{"compound": "SnTiSe", "space_group": "No. 129", "method": "DFT (PBEsol)", "ρ [g/cm3]": 6.902, "mean NN distance [Å]": 2.683, "lattice constant a [Å]": 3.859, "unit-cell parameter c [Å]": 7.934, "⟨d_NN⟩ (Sn site, 8-fold coordination) [Å]": 2.842}
{"compound": "PbSnCuSe3", "space_group": "P21/m", "method": "DFT (r2SCAN)", "ρ [g/cm3]": 6.875, "mean NN distance [Å]": 2.709, "lattice constant a [Å]": 8.689, "unit-cell parameter b [Å]": 4.042, "unit-cell parameter c [Å]": 8.866, "angle β between the conventional lattice vectors a and c [°]": 103.7}
{"compound": "GaNiMgO4", "space_group": "No. 74", "method": "DFT (r2SCAN)", "ρ [g/cm3]": 5.212, "mean NN distance [Å]": 1.893, "lattice constant a [Å]": 5.830, "unit-cell parameter b [Å]": 5.905, "unit-cell parameter c [Å]": 8.023, "⟨d_NN⟩ (Ni site, 6-fold coordination) [Å]": 1.970}
{"compound": "Pd4Zr3As4", "space_group": "No. 121", "method": "DFT (r2SCAN)", "ρ [g/cm3]": 7.427, "mean NN distance [Å]": 2.614, "lattice constant a [Å]": 6.105, "unit-cell parameter c [Å]": 11.98, "⟨d_NN⟩ (As site, 4-fold coordination) [Å]": 2.628}
{"compound": "Sn2ReS2Se4", "space_group": "No. 156", "method": "r2SCAN+rVV10", "ρ [g/cm3]": 6.313, "mean NN distance [Å]": 2.625, "lattice constant a [Å]": 3.576, "unit-cell parameter c [Å]": 19.09, "⟨d_NN⟩ (Sn site, 6-fold coordination) [Å]": 2.701}
{"compound": "NiRuPt2Si4", "space_group": "No. 6", "method": "DFT (r2SCAN)", "ρ [g/cm3]": 9.845, "mean NN distance [Å]": 2.370, "lattice constant a [Å]": 5.412, "unit-cell parameter b [Å]": 3.430, "unit-cell parameter c [Å]": 6.018, "angle β between the conventional lattice vectors a and c [°]": 90.51}
{"compound": "AgCrZr2", "space_group": "No. 123", "method": "DFT (r2SCAN)", "ρ [g/cm3]": 7.662, "mean NN distance [Å]": 2.828, "lattice constant a [Å]": 3.230, "unit-cell parameter c [Å]": 7.111, "⟨d_NN⟩ (Cr site, 8-fold coordination) [Å]": 2.755}
{"compound": "K5AuP2", "space_group": "R-3m", "method": "hybrid DFT (HSE06)", "ρ [g/cm3]": 3.102, "mean NN distance [Å]": 3.011, "lattice constant a [Å]": 5.627, "unit-cell parameter c [Å]": 26.61, "average P-site bond length (first coordination sphere) [Å]": 2.399}
{"compound": "C4H12Br4FeP", "space_group": "No. 216", "system": "under biaxial strain of +2% in the (001) plane", "method": "r2SCAN+D3(BJ)", "ρ [g/cm3]": 2.266, "mean NN distance [Å]": 1.407, "shortest C–neighbor distance in the first coordination shell [Å]": 1.090, "longest C–X distance (X = first-shell neighbor) [Å]": 1.090, "out-of-plane strain ε_⊥ for the (001) orientation [%]": -1.169}
{"compound": "Pd4Ca2As3Sb", "space_group": "No. 115", "method": "DFT (r2SCAN)", "ρ [g/cm3]": 7.116, "mean NN distance [Å]": 2.662, "lattice constant a [Å]": 4.306, "unit-cell parameter c [Å]": 10.73, "⟨d_NN⟩ (Ca site, 18-fold coordination) [Å]": 3.442}
{"compound": "Cs2GeCl3Br", "space_group": "No. 107", "method": "DFT (r2SCAN)", "ρ [g/cm3]": 3.524, "mean NN distance [Å]": 2.935, "lattice constant a [Å]": 5.288, "unit-cell parameter c [Å]": 17.68, "⟨d_NN⟩ (Ge site, 6-fold coordination) [Å]": 2.681}
{"compound": "Cu4CdSrO6", "space_group": "No. 25", "method": "DFT (r2SCAN)", "ρ [g/cm3]": 6.041, "mean NN distance [Å]": 1.974, "lattice constant a [Å]": 3.968, "unit-cell parameter b [Å]": 10.80, "unit-cell parameter c [Å]": 3.531, "⟨d_NN⟩ (Sr site, 6-fold coordination) [Å]": 2.606}
{"compound": "Pd4PtCo4", "space_group": "No. 139", "method": "DFT (PBEsol)", "ρ [g/cm3]": 12.21, "mean NN distance [Å]": 2.493, "lattice constant a [Å]": 7.871, "unit-cell parameter c [Å]": 3.759, "⟨d_NN⟩ (Pd site, 12-fold coordination) [Å]": 2.659}
{"compound": "W2TiCr2N5", "space_group": "No. 187", "system": "P-6m2 ordered phase, 10% dissimilar pairs", "method": "DFT (PBEsol)", "ρ [g/cm3]": 10.68, "mean NN distance [Å]": 2.087, "lattice constant a [Å]": 2.801, "unit-cell parameter c [Å]": 27.00}
{"compound": "VTa3C2P2", "space_group": "No. 164", "method": "DFT (r2SCAN)", "ρ [g/cm3]": 10.94, "mean NN distance [Å]": 2.262, "lattice constant a [Å]": 3.250, "unit-cell parameter c [Å]": 22.56, "⟨d_NN⟩ (Ta site, 3-fold coordination) [Å]": 2.207}
{"compound": "PbRbI3", "space_group": "No. 167", "method": "hybrid DFT (HSE06)", "ρ [g/cm3]": 4.614, "mean NN distance [Å]": 3.307, "lattice constant a [Å]": 8.918, "unit-cell parameter c [Å]": 21.11, "⟨d_NN⟩ (I site, 2-fold coordination) [Å]": 3.215}
{"compound": "Ca4In4AsP3", "space_group": "Pm", "method": "DFT (r2SCAN)", "ρ [g/cm3]": 4.208, "mean NN distance [Å]": 2.726, "lattice constant a [Å]": 7.238, "unit-cell parameter b [Å]": 4.606, "unit-cell parameter c [Å]": 9.321, "angle β between the conventional lattice vectors a and c [°]": 90.46}
{"compound": "Ir2FeZn", "space_group": "No. 225", "method": "DFT (PBEsol)", "ρ [g/cm3]": 15.83, "mean NN distance [Å]": 2.583, "lattice constant a [Å]": 5.964, "⟨d_NN⟩ (Zn site, 8-fold coordination) [Å]": 2.583}
{"compound": "HfSbO4", "space_group": "C2/m", "method": "r2SCAN+D3(BJ)", "ρ [g/cm3]": 7.239, "mean NN distance [Å]": 2.108, "lattice constant a [Å]": 10.64, "unit-cell parameter b [Å]": 3.259, "unit-cell parameter c [Å]": 5.667, "angle β between the conventional lattice vectors a and c [°]": 121.8}
{"compound": "Pd3SmB", "space_group": "No. 221", "method": "DFT (PBEsol)", "ρ [g/cm3]": 10.04, "mean NN distance [Å]": 2.327, "lattice constant a [Å]": 4.299, "⟨d_NN⟩ (Pd site, 2-fold coordination) [Å]": 2.149, "measured": "a = 4.156 Å (diffraction)"}
{"compound": "ordered NbBr3.5Cl0.5", "space_group": "No. 8", "method": "r2SCAN+rVV10", "ρ [g/cm3]": 4.602, "mean NN distance [Å]": 2.513, "lattice constant a [Å]": 12.29, "unit-cell parameter b [Å]": 7.104, "unit-cell parameter c [Å]": 8.638, "angle β between the conventional lattice vectors a and c [°]": 131.7}
{"compound": "CoV3N2", "space_group": "No. 194", "method": "DFT (r2SCAN)", "remark": "doubtful", "ρ [g/cm3]": 6.525, "mean NN distance [Å]": 2.101, "lattice constant a [Å]": 2.851, "unit-cell parameter c [Å]": 17.34, "⟨d_NN⟩ (Co site, 12-fold coordination) [Å]": 2.710}
{"compound": "Ga2In", "space_group": "No. 139", "method": "DFT (r2SCAN)", "ρ [g/cm3]": 6.791, "mean NN distance [Å]": 2.951}
{"compound": "AlPd5", "space_group": "No. 65", "method": "DFT (r2SCAN)", "ρ [g/cm3]": 10.58, "mean NN distance [Å]": 2.688, "lattice constant a [Å]": 3.869, "unit-cell parameter b [Å]": 11.46, "unit-cell parameter c [Å]": 3.958, "⟨d_NN⟩ (Pd site, 12-fold coordination) [Å]": 2.750}
{"compound": "Al2CdO4", "space_group": "No. 160", "method": "hybrid DFT (HSE06)", "ρ [g/cm3]": 5.195, "mean NN distance [Å]": 1.919, "lattice constant a [Å]": 5.891, "unit-cell parameter c [Å]": 58.80, "average Al-site bond length (first coordination sphere) [Å]": 1.938}
{"compound": "GaZnAg2Y4", "space_group": "No. 166", "method": "DFT (r2SCAN)", "ρ [g/cm3]": 6.264, "mean NN distance [Å]": 3.091, "lattice constant a [Å]": 5.093, "unit-cell parameter c [Å]": 25.01, "⟨d_NN⟩ (Ag site, 14-fold coordination) [Å]": 3.329}
{"compound": "Sn8TeSe7", "space_group": "Cm", "method": "r2SCAN+rVV10", "ρ [g/cm3]": 6.033, "mean NN distance [Å]": 2.768, "lattice constant a [Å]": 9.205, "unit-cell parameter b [Å]": 8.343, "unit-cell parameter c [Å]": 11.69, "angle β between the conventional lattice vectors a and c [°]": 90.00}
{"compound": "PbHgBa", "space_group": "No. 194", "method": "DFT (r2SCAN)", "ρ [g/cm3]": 8.469, "mean NN distance [Å]": 3.212, "lattice constant a [Å]": 5.067, "unit-cell parameter c [Å]": 9.615, "⟨d_NN⟩ (Pb site, 3-fold coordination) [Å]": 2.925}
{"compound": "MgNi2AgSc4", "space_group": "No. 166", "method": "DFT (r2SCAN)", "ρ [g/cm3]": 4.877, "mean NN distance [Å]": 2.826, "lattice constant a [Å]": 4.677, "unit-cell parameter c [Å]": 23.16, "⟨d_NN⟩ (Mg site, 8-fold coordination) [Å]": 2.904}
{"compound": "Mo3Pt3Co2", "space_group": "Pmm2", "method": "DFT (PBEsol)", "ρ [g/cm3]": 14.69, "mean NN distance [Å]": 2.609, "lattice constant a [Å]": 2.690, "unit-cell parameter b [Å]": 4.432, "unit-cell parameter c [Å]": 9.398, "⟨d_NN⟩ (Pt site, 12-fold coordination) [Å]": 2.718}
{"compound": "Bi2LaLi2Ag", "space_group": "No. 164", "method": "DFT (PBEsol)", "ρ [g/cm3]": 8.040, "mean NN distance [Å]": 2.909, "lattice constant a [Å]": 4.681, "unit-cell parameter c [Å]": 7.386, "⟨d_NN⟩ (Ag site, 14-fold coordination) [Å]": 3.165}
{"compound": "Mg5PbS6", "space_group": "No. 156", "method": "DFT (PBEsol)", "ρ [g/cm3]": 2.986, "mean NN distance [Å]": 2.475, "lattice constant a [Å]": 4.029, "unit-cell parameter c [Å]": 20.61, "⟨d_NN⟩ (Mg site, 4-fold coordination) [Å]": 2.454}